crystal & symmetry & case & method & result & experimental value \\
\hline
MoReSn$_{2}$S$_{8}$ & P3m1 & -3% biaxial strain in (0001), no Poisson relaxation & PBE+D3(BJ) & computed band gap E$_{g}$ 0.00 eV & - \\
MoSSe & P$\bar{6}$m2 & - & PBE+D3(BJ) & volume per atom 18.4 Å^3/atom & - \\
SiGe & C2/c & - & LDA & ΔE vs. Pmma order -3.107 meV per atom & - \\
EuGeN$_{2}$ & P3m1 & - & HSE06 & maximum site-projected spin moment 6.407 μB & - \\
Zr$_{2}$VRu$_{3}$Si$_{3}$ & Amm2 & - & PBEsol & DOS within ~0.2 eV of E$_{F}$ 0.663 states/eV per atom; spin polarization near the Fermi level 14.89 %; maximum site-projected spin moment 0.831 μB & - \\
LaRu$_{2}$P$_{2}$ & I4/mmm & biaxially strained by +2.4% in the (110) plane & LAK & volume per atom 19.1 Å^3/atom & - \\
ordered Sn$_{0.25}$Ge$_{0.75}$ & P6$_{3}$mc & -3% axial strain in the [0001] direction & PBE & DOS within ~0.2 eV of E$_{F}$ 0.064 states/eV per atom; strain energy per atom 8.648 meV per atom; tension-positive uniaxial stress -3.405 GPa & - \\
WO$_{3}$ & Cmcm & - & PBE+D3(BJ) & density 5.895 g/cm^3; nearest-neighbor distance averaged over all atoms 1.812 Å; lattice parameter a 3.785 Å; b lattice parameter 9.674 Å; c-axis lattice parameter 7.134 Å; mean distance between the tungsten site and the 4 closest atoms 1.856 Å & WO3 (P21/c): density = 7.16 g/cm³ \\
K2MgCrF6 & I4/mmm & at 5 GPa & B3LYP & maximum site-projected spin moment 3.728 μB & - \\
MnZnOS & P3m1 & -1.5% axial strain in the [0001] direction & PBE & lattice parameter a 3.664 Å; c-axis lattice parameter 5.730 Å; density 4.198 g/cm^3; nearest-neighbor distance averaged over all atoms 2.110 Å; shortest Mn–neighbor distance in the first coordination shell 2.156 Å; longest Mn–neighbour distance in the first coordination sphere 2.156 Å & - \\
WS$_{2}$ & P6$_{3}$/mmc & biaxially strained by +3.6% in the (0001) plane & PBE+D3(BJ) & volume per atom 18.5 Å^3/atom & unstrained WS2 (P63/mmc): volume = 17.68 Å³/atom (diffraction) \\
BiSbSeTe$_{2}$ & C2/m & - & rev-vdW-DF2 & heat of formation -0.24 eV atom⁻¹ & - \\